{"formula": "NaAuC2", "sg": "P4/mmm", "case": "(110) surface, 5.3 Å film", "xc": "PBEsol+D3", "remark": "doubtful: it includes the strain energy of another functional's geometry", "surface energy γ [J/m^2]": 0.42}
{"formula": "Sn2Pb2TeS3", "sg": "P4/mmm", "xc": "MS1", "remark": "doubtful: the cell and its end members may not have kept one structure", "excess enthalpy over a mechanical mixture of P4/mmm PbSnS2 and P4/mmm PbSnTe2 [meV atom⁻¹]": 74.48}
{"formula": "NaNiO2", "sg": "P21/c", "xc": "GGA-PBEsol", "N(E) within ~0.2 eV of E_F [states/eV per atom]": 0.199, "spin polarization near the Fermi level [%]": 94.71, "largest local spin magnetic moment μ_spin [μB]": 0.721, "experimental value": "NaNiO2 (monoclinic Jahn-Teller distorted layered structure, C2/m): ordered moment = 1 μB (powder, for Ni, neutron diffraction)"}
{"formula": "Ga4PdSc5", "sg": "P4/mmm", "xc": "r²SCAN", "volume [Å³ per atom]": 18.5}
{"formula": "Sn2InCu(110) slab", "sg": "P4/mmm", "case": "9.1 Å thick film", "xc": "PET-OMat-S (machine-learned potential)", "surface energy γ [J/m^2]": 0.34}
{"formula": "NiAs-type titanium monoselenide", "sg": "P6_3/mmc", "case": "Cu incorporated on the Ti sublattice, on 1 of 18 sublattice sites", "xc": "r²SCAN+rVV10", "N(E) within ~0.4 eV of E_F [states/eV per atom]": 0.712}
{"formula": "AgPt2Te3", "sg": "P-3m1", "xc": "LDA", "N(E) within ~0.4 eV of E_F [states/eV per atom]": 0.337}
{"formula": "AgAlSeS", "sg": "I212121", "xc": "HSE", "remark": "doubtful: the cell is unstable against strain in DFT", "VRH shear modulus G [GPa]": 20.58, "E_Hill [GPa]": 55.41, "Poisson's ratio from the Hill-averaged bulk and shear moduli": 0.346, "polycrystalline P-wave velocity [km s⁻¹]": 4.437, "transverse sound velocity v_t of the polycrystalline aggregate [km s⁻¹]": 2.151, "Debye temperature from elastic constants [K]": 253.2}
{"formula": "FeSrCaBaO6", "sg": "I-4", "xc": "GGA-PBEsol", "remark": "doubtful: the reference from which the result counts may be unsound", "excess enthalpy over a mechanical mixture of I4/m Ba2SrFeO6 and I4/m Ca2SrFeO6 [meV atom⁻¹]": 12.27}
{"formula": "SnGe5", "sg": "P2_1/m", "case": "Si incorporated on the Sn sublattice, on 1 of 8 sublattice sites", "xc": "GGA-PBEsol", "substitution energy [eV]": -0.07}
{"formula": "ordered Sn0.0625Si0.4375Ge0.5", "sg": "P-42m", "xc": "LAK", "calculated largest energy gap near the Fermi level [eV]": 0.993, "calculated gap between the highest occupied and lowest unoccupied levels [eV]": 0.993}
{"formula": "GaAgV4C2(11-20) slab", "sg": "P-6m2", "case": "4.3 Å thick film", "xc": "WC", "WF [eV]": 3.89}
{"formula": "Fe2PtPdNi2", "sg": "P4/mmm", "xc": "PET-OMat-S (machine-learned potential)", "min. optical phonon freq. at Γ (imag. as negative) [cm⁻¹]": 73.26}
{"formula": "Ni2Pt4CoFe", "sg": "I4/mmm", "xc": "GGA-PBEsol", "C13 [GPa]": 185.8, "C33 [GPa]": 331.3, "C44 [GPa]": 134.8, "largest local spin magnetic moment μ_spin [μB]": 2.986, "Poisson's ratio from the Hill-averaged bulk and shear moduli": 0.303, "polycrystalline P-wave velocity [km s⁻¹]": 4.936}
{"formula": "SnPb2STe2(11-20) slab", "sg": "P3m1", "case": "11.0 Å thick film", "xc": "r²SCAN", "ionization potential (IP) [eV]": 4.71}
{"formula": "monoclinic InVO4", "sg": "C2/m", "xc": "LDA", "remark": "doubtful: it includes the strain energy of another functional's geometry", "enthalpy of formation [eV per atom]": -2.34}
{"formula": "SnAgBaNaSe4(100) slab", "sg": "I-4", "case": "11.1 Å thick film", "xc": "HSE", "electron affinity [eV]": 3.88}
{"formula": "NbTa2N3", "sg": "P-6", "xc": "r²SCAN", "unit-cell parameter a [Å]": 5.217, "cell length c [Å]": 2.913}
{"formula": "YSc3Rh4Te4", "sg": "P-43m", "xc": "GGA-PBEsol", "bulk modulus B_0 [GPa]": 120}
{"formula": "Cu3SrSi2", "sg": "P6_3/mmc", "case": "Ge incorporated on the Si sublattice, on 1 of 12 sublattice sites", "xc": "WC", "remark": "doubtful: it includes the strain energy of another functional's geometry", "substitution energy [eV]": 0.00}
{"formula": "Zr2Ge", "sg": "P31m", "case": "neutral Ge vacancy (site 2 of 2), 27-atom cell", "xc": "HSE", "N(E) within ~0.4 eV of E_F [states/eV per atom]": 0.489}
{"formula": "Ru7Mo(11-20) slab", "sg": "P-6m2", "case": "4.1 Å thick film", "xc": "r²SCAN+SOC", "remark": "doubtful: it includes the strain energy of another functional's geometry", "surface energy γ [J/m^2]": 3.15}
{"formula": "PtMg2Sr(11-20) slab", "sg": "R3m", "case": "13.8 Å thick film", "xc": "optB88-vdW", "remark": "doubtful", "N(E) within ~0.2 eV of E_F [states/eV per atom]": 0.521}
{"formula": "RuY3Mg7", "sg": "P6_3/mmc", "case": "Ta incorporated on the Y sublattice, on 1 of 12 sublattice sites", "xc": "r²SCAN+SOC", "N(E) within ~0.4 eV of E_F [states/eV per atom]": 0.608}